{"compound": "AlGaO3", "space_group": "R3c", "system": "neutral Al antisite on the Ga site (Al_{Ga}), vs. pure elements, 40 atoms/cell", "method": "vdW-DF-C09", "remark": "doubtful: it includes the strain energy of another functional's geometry", "formation energy E_f [eV]": -3.01}
{"compound": "Zn5CdO6", "space_group": "P3m1", "method": "SevenNet-0 (machine-learned potential)", "E_form [eV/atom]": -1.37}
{"compound": "SnSiO4", "space_group": "C2221", "system": "neutral H at an interstitial site (H_{i}), 24-atom supercell", "method": "SCAN", "calculated largest spacing between adjacent energy levels near the Fermi level [eV]": 1.653, "calculated ε(lowest unoccupied) − ε(highest occupied) [eV]": 0.717}
{"compound": "HfSiO", "space_group": "P4/nmm", "system": "Se atom occupying an O lattice site (Se_{O}), on 1 of 8 sublattice sites", "method": "DFT (LDA)", "remark": "doubtful: it includes the strain energy of another functional's geometry", "substitution energy E_sub [eV]": 5.01}
{"compound": "KI", "space_group": "Pm-3m", "system": "Te substituting for I, 1 in 16", "experiment": "undoped KI (NaCl structure, Fm-3m): band gap = 6.07 eV", "method": "PBE+D4", "calculated largest spacing between adjacent energy levels near the Fermi level [eV]": 2.905, "calculated ε(lowest unoccupied) − ε(highest occupied) [eV]": 0.000}
{"compound": "zinc telluride", "system": "(10-10)-oriented film, thickness ~11 Å, S replacing the outermost Te atoms", "method": "HSE06@PBE", "calculated bandgap energy [eV]": 2.28}
{"compound": "Al2GaAs3", "system": "(100)-oriented film, slab thickness ca. 8 Å, Miller indices {110} in the underlying cubic lattice, P substitution at the outermost As positions", "method": "DFT (PBE)", "valence band maximum below the vacuum level [eV]": 5.42}
{"compound": "tetragonal zirconium oxysulfide", "space_group": "P4/nmm", "system": "(100)-oriented surface, thickness t = 3.6 Å", "method": "PET-OMat-S (machine-learned potential)", "surface energy per unit area [J m⁻²]": 0.29}
{"compound": "Zn4MgO5", "space_group": "I-4", "system": "(100)-oriented surface, thickness t = 10.8 Å", "method": "DFT (PBE)", "remark": "doubtful: it includes the strain energy of another functional's geometry", "surface energy per unit area [J m⁻²]": 1.78}
{"compound": "B5N3As2", "space_group": "R3m", "system": "Sn substituting for As (site 2 of 2), 25% Sn", "method": "LAK", "density of electronic states g(E) within roughly 0.4 eV on either side of the Fermi level [states/eV per atom]": 0.104}
{"compound": "CsCl-type RuSc", "method": "DFT (PBEsol)", "remark": "doubtful", "density of electronic states g(E) within roughly 0.4 eV on either side of the Fermi level [states/eV per atom]": 0.830}
{"compound": "TaPb2AlO6", "space_group": "Pmm2", "system": "neutral vacancy on the O sublattice (V_{O}) (site 4 of 5), vs. pure elements, 40 atoms/cell", "method": "LAK", "remark": "doubtful: it includes the strain energy of another functional's geometry", "formation energy E_f [eV]": 6.27}
{"compound": "Al2NiCoMn2Si2", "space_group": "P-4m2", "method": "revPBE", "calculated bandgap energy [eV]": 0.00}
{"compound": "molybdenite (molybdenum disulfide)", "space_group": "P63/mmc", "system": "As atom occupying a S lattice site (As_{S}), 25% As doping, +2% biaxial strain in the (0001) plane", "method": "PBE+D3(BJ)", "remark": "doubtful", "total spin magnetic moment of the cell [Bohr magnetons]": 0.357, "max. atomic spin moment ms [Bohr magnetons]": 0.167}
{"compound": "RuMo", "space_group": "P-6m2", "system": "(11-20)-oriented surface, thickness t = 4.1 Å", "method": "DFT (PBEsol)", "surface energy per unit area [J m⁻²]": 3.01}
{"compound": "RbCsH2", "space_group": "R-3m", "system": "(11-20)-oriented surface, thickness t = 4.3 Å", "method": "DFT (PBEsol)", "surface energy per unit area [J m⁻²]": 0.20}
{"compound": "MoW", "space_group": "Cmmm", "system": "(010)-oriented surface, thickness t = 13.4 Å", "method": "PET-OMAD-S (machine-learned potential)", "surface energy per unit area [J m⁻²]": 3.24}
{"compound": "HfGe3Si4O16", "space_group": "P1", "method": "MACE-MPA-0 (machine-learned potential)", "remark": "doubtful: the cell and its end members may not have kept one structure", "ΔE_mix vs. P21 HfSiO4 and P21 GeSiO4 [meV/atom]": 3.941}
{"compound": "MgCaGe", "space_group": "F-43m", "system": "(110)-oriented surface, thickness t = 9.6 Å", "method": "HSE06@PBE", "conduction band minimum below the vacuum level [eV]": 2.75}
{"compound": "Si2CGe", "space_group": "R3m", "system": "(11-20)-oriented surface, thickness t = 7.1 Å", "method": "PBE+D3", "calculated bandgap energy [eV]": 0.00}
{"compound": "Ge3C", "space_group": "P3m1", "system": "(11-20)-oriented surface, thickness t = 7.2 Å", "method": "DFT (r2SCAN)", "remark": "doubtful: it includes the strain energy of another functional's geometry", "surface energy per unit area [J m⁻²]": 0.48}
{"compound": "Pt2SSe3", "system": "2D sheet", "method": "HSE03", "remark": "doubtful", "valence band maximum below the vacuum level [eV]": 6.31}
{"compound": "Ti4Ni3PtSi4", "space_group": "P-43m", "method": "DFT (PBEsol)", "remark": "doubtful: it includes the strain energy of another functional's geometry", "ΔE_mix vs. F-43m TiNiSi and F-43m TiPtSi [meV/atom]": 16.59}
{"compound": "TlGaTe2", "space_group": "I4/mcm", "system": "(100) surface, 12.5 Å film", "method": "HSE06@PBE", "calculated minimum direct energy gap [eV]": 1.144}
{"compound": "Cd2P3I", "space_group": "C2/c", "system": "(001) surface, 11.1 Å film", "method": "SCAN", "remark": "doubtful: it includes the strain energy of another functional's geometry", "surface energy per unit area [J m⁻²]": 0.76}
{"compound": "AlGa2N3", "space_group": "P3m1", "system": "(11-20)-oriented surface, thickness t = 4.7 Å", "method": "DFT (PBEsol)", "conduction band minimum below the vacuum level [eV]": 4.12}
{"compound": "LaPtIn", "space_group": "P-62m", "system": "(10-10) surface, 13.2 Å film", "method": "DFT (PBEsol)", "density of electronic states g(E) within roughly 0.2 eV on either side of the Fermi level [states/eV per atom]": 0.778}
{"compound": "NiFe", "space_group": "P-6m2", "system": "(11-20) surface, 6.2 Å film", "method": "PET-OMat-S (machine-learned potential)", "surface energy per unit area [J m⁻²]": 2.41}
{"compound": "PdPt4", "space_group": "C2/m", "system": "Ni atom occupying a Pt lattice site (Ni_{Pt}) (next to 2 Pd and 10 Pt), 12.5% Ni doping, in-plane biaxial strain of +0.5%, (001) orientation (pseudocubic {311})", "method": "DFT (PBEsol)", "a-axis lattice constant [Å]": 9.217, "lattice parameter b [Å]": 2.777, "cell parameter along the c axis [Å]": 6.697, "mean dopant–neighbour distance over the 12 closest atoms [Å]": 2.731, "lattice volume change on a per-atom basis [%]": -1.842}
{"compound": "alumina", "space_group": "R3m", "experiment": "Al2O3 (R-3c): volume = 8.47 Å³/atom (300 K, diffraction)", "method": "rigid-ion Morse (force field)", "volume per atom [Å3/atom]": 8.8}
{"compound": "AuNi", "space_group": "R-3m", "system": "(10-10)-oriented surface, thickness t = 4.9 Å", "method": "DFT (PBE)", "total magnetic moment per atom [μB/atom]": 0.36}
{"compound": "β-sodium disulfide", "system": "neutral S antisite on the Na site (S_{Na}) (site 2 of 2), Na-rich environment, 32 atoms per supercell", "method": "PET-OMat-S (machine-learned potential)", "formation energy E_f [eV]": 4.43}